DFT results

1. Sr3Ge2As4 (space group P21/c), biaxially strained by +2% in the (001) plane, cell otherwise fixed: PBEsol computed bandgap energy 0.72 eV
2. MgZn3O4 (space group P3m1), -1% uniaxial strain along [0001]: PBEsol a-axis lattice constant 3.262 Å, c 10.26 Å, crystal density 4.996 g/cm³, avg. NN distance rNN 1.972 Å, minimum distance from O to its nearest neighbors 1.961 Å, largest O–ligand distance in the first coordination shell 1.985 Å
3. CaAu5 (space group P6/mmm), on the lattice of BaAu5: PBEsol avg. NN distance rNN 2.885 Å, Ca-site bond length averaged over the 18 nearest neighbours 3.530 Å
4. Li2MgPb (space group Fm-3m): LDA cell volume per atom 18.5 Å³/atom; vs measured: volume = 19.49 Å³/atom (diffraction)
5. Nb3AlC2N2 (space group Cm): PET-OMat-S (machine-learned potential) minimum optical phonon frequency ω_min at the Γ point (imaginary modes negative) 127.7 cm⁻¹
6. Sr2ScNbO6 (space group Pmm2): PBE (remark: doubtful: it includes the strain energy of another functional's geometry) E_form -3.05 eV atom⁻¹
7. MgCdSn2O6 (space group R3), under uniaxial strain of +2% in the [1-100] direction: PBEsol harmonic mean of the directional hole effective masses 2.182 m₀, strain energy 2.805 meV per atom, applied uniaxial stress (σ > 0 for tension) 3.837 GPa
8. Li2AgP (space group P63/mmc): MACE-MPA-0 (machine-learned potential) c44 19.65 GPa, νH 0.301, longitudinal wave velocity of the polycrystalline aggregate 4.619 km/s, transverse wave speed cT in a polycrystalline solid 2.463 km/s, θD from elastic constants 326.3 K
9. Ge2Ga2O5 (space group P-3m1), P = 0.5 GPa: LDA harmonic mean of the directional hole effective masses 1.012 m₀
10. ZrS2, sheet, on the lattice of SnS2: PBE ionization energy 6.49 eV
11. cubic CsPbBr3 (space group Pm-3m), under uniaxial strain of +0.8% in the [111] direction: PBE cell volume per atom 43.4 Å³/atom; vs measured: unstrained CsPbBr3 (Pm-3m): volume = 40.45 Å³/atom (diffraction)
12. LiPF6 (space group R-3), +3% biaxial strain in the (0001) plane: PBE a-axis lattice constant 5.219 Å, c 12.65 Å, crystal density 2.536 g/cm³, avg. NN distance rNN 1.691 Å, minimum distance from P to its nearest neighbors 1.634 Å, largest P–ligand distance in the first coordination shell 1.634 Å; vs measured: unstrained LiPF6 (R-3): density = 2.84 g/cm³; unstrained LiPF6 (rhombohedral, hexagonal axes, R-3): a = 4.932, c = 12.65 Å
13. AlBP2 (space group P1), P1-type ordering: PBE (remark: doubtful: it includes the strain energy of another functional's geometry) energy relative to the ordered P3m1 structure -41.97 meV per atom
14. h-BN, under uniaxial strain of -0.8% in the [11-20] direction: GW (G0W0@PBE) computed minimum direct band gap 5.138 eV; vs measured: BN (hexagonal (h-BN), P63/mmc): smallest direct gap = 6.4 eV (film, 300 K, photocurrent spectroscopy)
15. rocksalt ZnO (space group Fm-3m), biaxially strained by +1.6% in the (001) plane, cell otherwise fixed: PBEsol avg. NN distance rNN 2.137 Å, minimum distance from O to its nearest neighbors 2.137 Å, largest O–ligand distance in the first coordination shell 2.171 Å
16. LiBiHf2O6 (space group P4/mmm): PBEsol (remark: doubtful: it includes the strain energy of another functional's geometry) E_form -2.53 eV atom⁻¹
17. YSc2Ga2N5 (space group Imm2), under uniaxial strain of +1.6% in the [001] direction: PW91 average electron effective mass 0.32 m₀
18. BeGeS3 (space group R3m), -1.6% (0001) biaxial strain: PBE+D3(BJ) a-axis lattice constant 3.368 Å, c 27.64 Å, crystal density 3.263 g/cm³, avg. NN distance rNN 2.217 Å, minimum distance from S to its nearest neighbors 1.944 Å, largest S–ligand distance in the first coordination shell 2.400 Å
19. S (space group Pbam), under uniaxial strain of +1% in the [001] direction: PBE+D3(BJ) (remark: doubtful) a-axis lattice constant 4.294 Å, unit cell dimension b 7.590 Å, avg. NN distance rNN 2.011 Å, minimum distance from S to its nearest neighbors 2.011 Å, largest S–ligand distance in the first coordination shell 2.011 Å
20. CoAgCu2 (space group Pmm2), ε = +1.6% along [001], all other strain components zero: PBEsol avg. NN distance rNN 2.534 Å, minimum distance from Co to its nearest neighbors 2.541 Å, largest Co–ligand distance in the first coordination shell 2.694 Å
21. AlNbO4 (space group Pnc2), -2.25% (100) biaxial strain: r2SCAN minimum optical phonon frequency ω_min at the Γ point (imaginary modes negative) 150.2 cm⁻¹
22. PtSb (space group P63/mmc), P = 7.5 GPa: LDA a-axis lattice constant 4.071 Å, crystal density 13.64 g/cm³, avg. NN distance rNN 2.697 Å, Pt-site bond length averaged over the 8 nearest neighbours 2.702 Å; vs measured: PtSb (NiAs type, P63/mmc) at ambient pressure: a = 4.13, c = 5.47 Å
23. MgCr4S8 (space group R3m), +4.5% uniaxial strain along [11-20]: LDA net magnetic moment μ 0.77 Bohr magnetons per atom
24. GeBiTe2 (space group R-3m): PBE mean density of states in a window of roughly ±0.4 eV centred on EF 0.505 states/eV per atom
25. AlBN2 (space group Pmm2), P = 1.5 GPa: GLLB-SC computed bandgap energy 4.61 eV
26. AlCl3 (space group C2/m), +0.75% biaxial strain in the (001) plane: MACE-MPA-0+D3(BJ) (machine-learned potential) strain energy 0.734 meV per atom, average in-plane stress (tensile positive) 0.681 GPa
27. W2PtNi (space group Pmmm), +1.5% biaxial strain in the (001) plane: PBE cell volume per atom 14.9 Å³/atom
28. W4MoN5 (space group Cm), P = 12 GPa: PW91 mean density of states in a window of roughly ±0.2 eV centred on EF 0.516 states/eV per atom
29. Al2B3N4P (space group Cm), at 4.5 GPa: rev-vdW-DF2 largest B–ligand distance in the first coordination shell 1.404 Å, relative volume variation -5.900 %
30. NiCuSi2 (space group Pmn21): rSCAN (remark: doubtful: it includes the strain energy of another functional's geometry) E_form -0.11 eV atom⁻¹
31. Ru4Ge3Si (space group R3), -0.75% (0001) biaxial strain: SevenNet-0+D3(BJ) (machine-learned potential) strain energy 1.084 meV per atom, average in-plane stress (tensile positive) -1.740 GPa
32. VCl3 (space group R-3), P = 6 GPa: LDA computed bandgap energy 0.00 eV; vs measured: VCl3 (R-3): band gap = 2.08 eV (film, 1 layer, 4.3 K, scanning tunnelling spectroscopy)